First-principles data

| formula | symmetry | case | method | remark | result | experiment |
|---|---|---|---|---|---|---|
| Fe₃Pt₂PdNi₂ | No. 47 | - | r2SCAN-L | - | total magnetic moment per atom 1.42 Bohr magnetons per atom | - |
| ZnGa₂GeO₆ | No. 164 | - | SevenNet-l3i5+D3(BJ) (machine-learned potential) | - | Voigt–Reuss–Hill shear modulus 41.65 GPa; Young's modulus (Voigt–Reuss–Hill average) 108.1 GPa; single-crystal elastic constant C11 243.4 GPa; single-crystal elastic constant C12 119.7 GPa; single-crystal elastic constant C13 37.45 GPa; single-crystal elastic constant C33 83.18 GPa | - |
| C₄H₈CuN₂O₄ | No. 14 | - | MVS | - | maximum site-projected spin moment 0.604 Bohr magnetons | - |
| BaMgC₂N₄ | No. 166 | - | PBEsol | - | mean atomic volume 15.0 Å3/atom | - |
| Mg₂Ta₃O₈ | No. 12 | - | HSE06 | doubtful: it includes the strain energy of another functional's geometry | enthalpy of formation -2.66 eV per atom | - |
| In₄Al₂Sb₃As₃ | No. 115 | (001) biaxial strain, ε = -2.4% | M08-HX | - | calculated min. direct gap 2.803 eV; median of the energy distribution of optical transitions 6.641 eV | - |
| Cr₃RuAl₄ | No. 123 | - | mBEEF | - | mean atomic volume 13.8 Å3/atom | - |
| GaVO4 | P2/c | on the lattice of GaTaO4 | HSE06 | - | E_onset (α = 10 μm⁻¹) 3.121 eV; reflectance at 589 nm 21.94 %; n at 589 nm 2.762; Im(ñ) at 589 nm 0.000; n at 193 nm 1.991; Im(ñ) at 193 nm 1.270 | - |
| tetragonal CaTiO₃ perovskite | - | - | HSE06 | - | a 5.362 Å; cell parameter along the c axis 7.754 Å; volumetric mass density 4.051 g/cm3; mean nearest-neighbour distance 2.039 Å | a = 5.498, c = 7.783 Å (298 K, diffraction); CaTiO3 (perovskite, Pnma): density 4 g/cm³ (approximate) |
| PF3 | Ama2 | - | SG4 | - | electron band mass 2.12 mₑ | - |
| Cu₂SnP₂ | No. 122 | - | r²SCAN | - | volumetric mass density 5.604 g/cm3; mean nearest-neighbour distance 2.334 Å; a 6.778 Å; cell parameter along the c axis 7.940 Å; mean bond length between the Sn site and its 4 nearest neighbours 2.524 Å | - |
| VWS4 | C2/m | - | HSE06+D3(BJ) | - | mean atomic volume 16.1 Å3/atom | - |
| Pb2ZrO4 | I4/mmm | - | PBEsol | - | calculated min. direct gap 1.860 eV | - |
| Li2ThAs2 | P-3m1 | - | HSE06 | - | compression modulus 56 GPa | - |
| TaAgGa₂ | No. 123 | - | r²SCAN | - | elastic Debye temperature θD 299.7 K | - |
| Bi3SbO2S4 | Cm | at 3 GPa | r²SCAN | - | longest O–neighbour distance in the first coordination sphere 2.217 Å; volumetric strain -9.673 % | - |